First-principles data

At the GGA-PBEsol level, KTaO3 in Pm-3m, no. 221 (-4.5% uniaxial strain along [111], other dimensions held) shows a calculated lowest direct bandgap of 2.528 eV. Experiment gives unstrained KTaO3 (Pm-3m) a smallest direct gap of 4.35 eV (single crystal, spectroscopic ellipsometry).
At the GW (G0W0@PBE) level, ordered Ga0.75Al0.25N in P3m1, no. 156 (-1% uniaxial strain along [0001]) shows a calculated lowest direct bandgap of 3.458 eV. Experiment gives Ga0.75Al0.25N (alloy, P63mc) a band gap of 3.95 eV (film, 106 nm, 300 K, spectroscopic ellipsometry).
At the GGA-PBE level, Hf2ZrO6 in I4/mmm, no. 139 shows a calculated lowest direct bandgap of 3.800 eV.
At the HSEsol level, Al2NP in P3m1, no. 156 shows a calculated lowest direct bandgap of 0.237 eV.
According to r²SCAN, K2HF in P4/mmm, no. 123 has a calculated lowest direct bandgap of 4.531 eV.
At the r2SCAN+D3(BJ) level, ordered Al0.75Ga0.25N in Pm-3m, no. 221 (at 9 GPa) shows a calculated lowest direct bandgap of 2.874 eV. When Al0.75Ga0.25N (alloy, wurtzite, P63mc) is measured, the band gap is 5.25 eV (film, 300 K, deep-UV photoluminescence).
According to WC, Na2CoGeO4 in Pmn21 (spins alternating (001) planes) has a calculated lowest direct bandgap of 0.231 eV.
At the HSE level, PbTiO3 in Pm-3m, no. 221 (on the lattice of PbCrO3) shows a calculated lowest direct bandgap of 2.653 eV.